FeAgAl<sub>2</sub> [P4/nmm]
functional: r2SCAN meta-GGA
volume: 14 Å³ per atom

spinel CoCr2O4 [Fd-3m]
functional: r2SCAN meta-GGA
volume: 10 Å³ per atom
expt.: volume 10.34 Å³/atom (diffraction)